- TaW3Ge2Si6 (Cm): DFT-r2SCAN average DOS within approximately ±0.4 eV of the Fermi level 0.226 states/eV per atom
- BaO6SnSrZr (F-43m, no. 216): DFT-PBE (remark: doubtful) conduction-band effective mass 0.40 m_0
- AsEu2Fe4P3 (Amm2, no. 38): PBE+U formation energy -0.79 eV per atom
- Al8Cu3Pt (C222, no. 21), -2% equibiaxial strain in (100): DFT-PBEsol average DOS within approximately ±0.4 eV of the Fermi level 0.389 states/eV per atom, mean biaxial stress (tension positive) -4.544 GPa
- Lu2AsBi (R-3m): MACE-MPA-0 (machine-learned potential) formation energy -1.09 eV per atom
- AgCoCu2 (Pmm2, no. 25), uniaxially strained by +0.8% along [001]: EAM (force field) strain energy 0.216 meV atom⁻¹, axial stress under uniaxial loading (tensile positive) 0.651 GPa
- CuS2Ti (P-3m1, no. 164): PET-OMat-S (machine-learned potential) formation energy -0.89 eV per atom
- F6LiNa5 (C2/m, no. 12): DFT-PBE lattice parameter along the a axis 16.92 angstrom, unit-cell parameter b 3.254 angstrom, cell length c 5.643 angstrom, D_calc 2.675 g cm⁻³, mean distance to the closest neighbouring atom 2.263 angstrom, ∠(a, c) of the conventional cell 109.4 deg
- HfN2V (P3m1, no. 156): MACE-MPA-0 (machine-learned potential) min. optical phonon freq. at Γ (imag. as negative) 60.64 cm⁻¹
- As2CaMg2 (P-3m1, no. 164), +0.8% equibiaxial strain in (0001): DFT-PBEsol V/N 23.2 Å3/atom; vs experiment: unstrained As2CaMg2 (P-3m1): volume 23.26 Å³/atom (diffraction)
- alpha-quartz SiO2 (P3221), +1% biaxial strain in the (0001) plane: PET-OMAD-S+D3(BJ) (machine-learned potential) strain energy 0.618 meV atom⁻¹, mean biaxial stress (tension positive) 0.795 GPa
- scandium aluminate perovskite (Pnma, no. 62), -2.4% equibiaxial strain in (001): rigid-ion Morse (force field) strain energy 16.09 meV atom⁻¹, mean biaxial stress (tension positive) -11.71 GPa
- calcium iodide (CaI2), freestanding sheet: HSE06@PBE calculated band gap 5.07 eV
- CoNiSi6W (P3m1, no. 156): MACE-MPA-0 (machine-learned potential) bulk modulus 159 GPa
- L12 GeNi3 (Pm-3m, no. 221), at 4 GPa: AM05 average band velocity magnitude at EF 1.636 10⁵ m/s
- Cr2O6V (P42/mnm, no. 136): DFT-PBE magnetic moment 0.56 Bohr magnetons per atom
- BaCuF4 (Cmc21), -1.5% biaxial strain in the (001) plane: DFT-PBE calculated band gap 0.00 eV
- AlInO6Zn3 (R3m, no. 160): DFT-r2SCAN calculated Eg (direct) 1.871 eV
- B2CoNi3 (Fmm2, no. 42): DFT-PBEsol maximum first-shell bond length around cobalt 2.676 angstrom
- AgLiSn (P63/mmc, no. 194): MACE-MPA-0 (machine-learned potential) V/N 20.0 Å3/atom
- MgTe (Fm-3m): AM05 conduction-band effective mass 0.21 m_0
- Al6AsN3P2 (P3m1, no. 156): DFT-PBEsol formation energy -0.67 eV per atom
- FSbSe2Sr (P4/nmm, no. 129), -1.2% equibiaxial strain in (001): PBE+D3(BJ) V/N 23.4 Å3/atom
- N5Sc3Y2 (C2/m, no. 12): DFT-PBEsol mean Y-site bond distance (CN = 6) 2.364 angstrom
- GeSb2S4 (R3m), +1% uniaxial strain along [0001]: r2SCAN+rVV10 (remark: doubtful: the gap is so narrow that the bands may be inverted) hole effective mass mh* harmonically averaged over directions 1.460 m_0
- CuO2Sn, freestanding sheet, uniaxially strained by -0.8% along a shortest lattice vector: DFT-PBEsol strain energy 0.545 meV atom⁻¹, 2D uniaxial stress σ (positive in tension) -0.503 N/m
- AuAg3 (R-3m): DFT-PBE lattice parameter along the a axis 2.940 angstrom, cell length c 28.58 angstrom, D_calc 12.12 g cm⁻³, mean distance to the closest neighbouring atom 2.921 angstrom
- GeO8Si3 (Cmmm, no. 65), +3% equibiaxial strain in (010): PET-MAD-S 1.6 (machine-learned potential) V/N 8.6 Å3/atom
- HfZrNi6 (P-6m2), +3% uniaxial strain along [11-20]: revPBE average DOS within approximately ±0.2 eV of the Fermi level 0.262 states/eV per atom
- MoSSe, freestanding sheet, both in-plane lattice constants changed by +2%: DFT (LDA) (remark: doubtful) E_vac − E_VBM 5.66 eV
- InN2Sc (P3m1, no. 156): PET-MAD-S 1.6 (machine-learned potential) arithmetic mean of the Voigt and Reuss shear moduli 46.95 GPa, VRH Young's modulus 125.9 GPa, C11 220.8 GPa, C12 115.8 GPa, C13 106.5 GPa, C33 135.9 GPa
- AlBiGa4N6 (P3m1, no. 156): PET-MAD-S 1.6 (machine-learned potential) C11 311.1 GPa, C12 110.0 GPa, C13 78.80 GPa, C33 304.4 GPa, C44 -27.96 GPa